Calculated properties

- orthorhombic SnCdCu2O4 [Imm2]: PBEsol (remark: not the ground state; doubtful) volume 15.4 Å³ per atom
- hexagonal AuMgB4 [P6/mmm]: HSE06 volume 9.9 Å³ per atom
- trigonal ordered Cd0.125Mg0.375Zn0.5Se [P3m1]: CAM-B3LYP+SOC volume 25.0 Å³ per atom
- tetragonal SnAg6SO8 [I41/amd], (110) plane strained biaxially by -1%: r2SCAN volume 14.4 Å³ per atom
- trigonal ZnHgPbSe3 [P3m1]: HSE06 volume 30.3 Å³ per atom
- Ti3RuCoCu [I4/mmm], I4/mmm order with 80% unlike pairs: PBEsol volume 13.6 Å³ per atom
- orthorhombic PtCaSi3 [Cmmm]: TM volume 18.0 Å³ per atom
- orthorhombic AlMg2 [Cmcm]: PBEsol volume 20.1 Å³ per atom
- double perovskite TaLa2NaO6, (001) plane strained biaxially by -1%: PBEsol volume 13.6 Å³ per atom
- GdAgSe2 [I41md]: PBEsol volume 24.1 Å³ per atom
- Rb4HClBr2 [P2/m]: PBEsol volume 35.8 Å³ per atom
- trigonal ZnCd5S3Se3 [P3m1]: r2SCAN volume 26.1 Å³ per atom
- W4IrPt3 [Fmm2]: PET-OMat-S (machine-learned potential) volume 15.4 Å³ per atom
- Cs2AuH5 [I4mm], -3% biaxial strain in the (001) plane: optB88-vdW volume 21.5 Å³ per atom
- orthorhombic Al4Ni3Co [Pmmm], (100) plane strained biaxially by +2%: PBEsol volume 11.8 Å³ per atom
- L11 CoPt [R-3m]: r2SCAN volume 13.4 Å³ per atom; vs observed: CoPt (P4/mmm): volume = 13.34 Å³/atom (diffraction)
- orthorhombic CrSI [Pmmn]: LDA volume 23.6 Å³ per atom
- hexagonal ZnCuRhY3Cd3 [P-62c]: MACE-MPA-0 (machine-learned potential) volume 21.6 Å³ per atom
- tetragonal AsSO [I4/mmm]: LDA volume 14.6 Å³ per atom
- tetragonal PdNb2 [P4/nmm]: PBEsol volume 16.6 Å³ per atom
- orthorhombic Ag2CuAu9 [Cmmm], at 16 gigapascals: EAM (force field) volume 15.2 Å³ per atom
- cubic NbO [Pm-3m], -1.5% [111] uniaxial strain: r2SCAN volume 12.4 Å³ per atom; vs observed: unstrained NbO (Pm-3m): volume = 12.44 Å³/atom (diffraction)
- ErAlSi2 [P-3m1]: HISS volume 19.1 Å³ per atom
- orthorhombic V5Hf [Cmmm]: PBEsol volume 14.3 Å³ per atom